Bi$_2$SeS$_2$ (space group Pnma, #62) by r²SCAN+rVV10 → mean atomic volume 26.6 A^3/atom
Sr$_2$Bi$_2$O$_5$ (space group P2$_1$/m, #11) by HSE06 hybrid DFT → mean atomic volume 19.2 A^3/atom
Ge38Sb7NI8 (space group R3) by HSEsol → mean atomic volume 22.8 A^3/atom
alpha-Ta2C (space group P-3m1) by rev-vdW-DF2 → mean atomic volume 13.8 A^3/atom; vs lab value: volume = 13.77 Å³/atom (293 K, diffraction)
LiAlS$_2$ (lithium aluminum disulfide) (space group Pna2$_1$, #33) by r²SCAN+rVV10 → mean atomic volume 19.6 A^3/atom
Ni$_2$HfSi (space group Pnma, #62) by r2SCAN meta-GGA → mean atomic volume 13.3 A^3/atom
HfZrC$_2$ (space group R$\bar{3}$m, #166) by r2SCAN meta-GGA → mean atomic volume 12.8 A^3/atom
UGe$_2$ (uranium digermanide) (space group Cmmm, #65) by r2SCAN meta-GGA → mean atomic volume 21.2 A^3/atom
CaPtSi$_3$ (space group I4mm, #107) by r2SCAN meta-GGA → mean atomic volume 17.6 A^3/atom
ErAgW$_2$O$_8$ (space group C2/m, #12) by r2SCAN meta-GGA → mean atomic volume 12.5 A^3/atom; vs lab value: volume = 12.60 Å³/atom (diffraction)
Cu$_4$Hg$_8$PdGa$_3$S$_{16}$ (space group I$\bar{4}$, #82) by r2SCAN meta-GGA → mean atomic volume 22.0 A^3/atom
Sc$_5$HfRh$_6$ (space group Cmmm, #65) by r2SCAN meta-GGA → mean atomic volume 16.7 A^3/atom
Au$_4$SnP$_{10}$ (space group R3m, #160) by r2SCAN meta-GGA → mean atomic volume 19.6 A^3/atom
Ag$_2$InGaSe$_4$ (space group I$\bar{4}$, #82) by r²SCAN+rVV10 → mean atomic volume 26.0 A^3/atom
Ni$_2$InO$_4$ (space group Fd$\bar{3}$m, #227) by r2SCAN meta-GGA → mean atomic volume 10.9 A^3/atom
Y$_3$Pd$_2$Au$_3$ (space group P$\bar{6}$2m, #189) by r2SCAN meta-GGA → mean atomic volume 21.2 A^3/atom
Nd$_5$AsS$_4$ (space group I4/m, #87) by r2SCAN meta-GGA → mean atomic volume 24.6 A^3/atom
AgBi5Nb4O18 (space group Cm) by r²SCAN+D4 → mean atomic volume 13.4 A^3/atom
Cd31ReO16Te16 (space group C2) by r2SCAN meta-GGA → mean atomic volume 23.7 A^3/atom
Hf8N7H (space group Fm-3m) by r2SCAN meta-GGA → mean atomic volume 11.6 A^3/atom
Y$_3$C (space group Immm, #71) by rev-vdW-DF2 → mean atomic volume 25.0 A^3/atom
K$_{10}$O$_3$I$_4$ (space group I4/mmm, #139) by r2SCAN meta-GGA → mean atomic volume 31.8 A^3/atom
HfSnO3 (space group R-3) by r²SCAN+rVV10 → mean atomic volume 17.0 A^3/atom
Bi15NiV16O64 (space group I-4m2) by r2SCAN meta-GGA → mean atomic volume 14.1 A^3/atom